trigonal Cd3HgS4 (#156)
functional: PBEsol
density: 5.532 g/cm3
average nearest-neighbor distance ⟨dNN⟩: 2.530 Å
cell length a: 4.140 Å
length of lattice vector c: 26.94 Å
mean bond length between the S site and its 4 nearest neighbours: 2.532 Å

cubic Hg2O (#224)
functional: PBE
density: 9.369 g/cm3
average nearest-neighbor distance ⟨dNN⟩: 2.290 Å
cell length a: 5.288 Å
mean bond length between the Hg site and its 2 nearest neighbours: 2.290 Å

EuBi3 (P4/mmm), +0.75% biaxial strain in the (001) plane
functional: PBEsol
density: 10.81 g/cm3
strain component in the direction normal to (001): -1.158 %

trigonal Pb2CGe (#156)
functional: rev-vdW-DF2
density: 8.594 g/cm3
average nearest-neighbor distance ⟨dNN⟩: 2.580 Å
cell length a: 3.624 Å
length of lattice vector c: 25.44 Å
average distance from the Pb site to its first coordination shell: 2.834 Å

monoclinic Cu3PS4 (#7)
functional: PBEsol
density: 4.150 g/cm3
average nearest-neighbor distance ⟨dNN⟩: 2.162 Å
cell length a: 5.962 Å
b-axis length: 7.013 Å
length of lattice vector c: 6.707 Å
lattice angle β of the conventional cell: 93.21 degrees

rhombohedral TlVC2 (#160)
functional: PBEsol
density: 8.158 g/cm3
average nearest-neighbor distance ⟨dNN⟩: 1.961 Å
cell length a: 3.436 Å
length of lattice vector c: 16.68 Å
mean bond length between the Tl site and its 4 nearest neighbours: 2.265 Å

rhombohedral CsAsF6 (#148)
functional: r2SCAN
density: 3.934 g/cm3
average nearest-neighbor distance ⟨dNN⟩: 1.915 Å
cell length a: 7.710 Å
length of lattice vector c: 7.915 Å
mean bond length between the Cs site and its 12 nearest neighbours: 3.198 Å
measured: a = 7.723 Å (single crystal, single-crystal X-ray diffraction)

B2 AlPt
functional: PBEsol
density: 12.81 g/cm3
average nearest-neighbor distance ⟨dNN⟩: 2.654 Å
cell length a: 3.065 Å
mean bond length between the Al site and its 8 nearest neighbours: 2.654 Å
measured: AlPt (P213): density = 12.8 g/cm³ (X-ray)

defect chalcopyrite CdIn2Te4 (#82)
functional: LDA
density: 6.155 g/cm3
average nearest-neighbor distance ⟨dNN⟩: 2.772 Å
cell length a: 6.130 Å
length of lattice vector c: 12.24 Å
mean bond length between the Cd site and its 4 nearest neighbours: 2.777 Å
measured: density = 5.88 g/cm³ (tetragonal), a = 6.205, c = 12.41 Å (defect chalcopyrite, 298 K)

rhombohedral In2Ga3Sb5 (#160)
functional: PBEsol
density: 5.612 g/cm3
average nearest-neighbor distance ⟨dNN⟩: 2.682 Å
cell length a: 4.439 Å
mean bond length between the Ga site and its 4 nearest neighbours: 2.682 Å

monoclinic TaAsO (#14)
functional: PBEsol
density: 9.889 g/cm3
average nearest-neighbor distance ⟨dNN⟩: 2.210 Å
cell length a: 6.091 Å
b-axis length: 5.643 Å
length of lattice vector c: 5.391 Å
lattice angle β of the conventional cell: 99.81 degrees

monoclinic InAgO (#12)
functional: PBEsol
density: 7.362 g/cm3
average nearest-neighbor distance ⟨dNN⟩: 2.134 Å
cell length a: 5.962 Å
b-axis length: 7.623 Å
length of lattice vector c: 9.488 Å
lattice angle β of the conventional cell: 92.69 degrees

Zr3Cd (Pm-3m)
functional: PBE
density: 7.223 g/cm3
average nearest-neighbor distance ⟨dNN⟩: 3.154 Å
cell length a: 4.461 Å
mean bond length between the Cd site and its 12 nearest neighbours: 3.154 Å

tetragonal Pb2SeTe (#115)
functional: PBE
density: 5.757 g/cm3
average nearest-neighbor distance ⟨dNN⟩: 3.033 Å
cell length a: 5.028 Å
length of lattice vector c: 7.084 Å
mean bond length between the Pb site and its 4 nearest neighbours: 3.078 Å

tetragonal InLiO (#123)
functional: PBEsol
density: 5.772 g/cm3
average nearest-neighbor distance ⟨dNN⟩: 2.149 Å
cell length a: 2.983 Å
length of lattice vector c: 4.454 Å
mean bond length between the Li site and its 2 nearest neighbours: 2.109 Å

ZnAl (R-3m)
functional: PBE
density: 4.825 g/cm3
average nearest-neighbor distance ⟨dNN⟩: 2.818 Å
cell length a: 2.818 Å
length of lattice vector c: 13.87 Å
mean bond length between the Zn site and its 12 nearest neighbours: 2.822 Å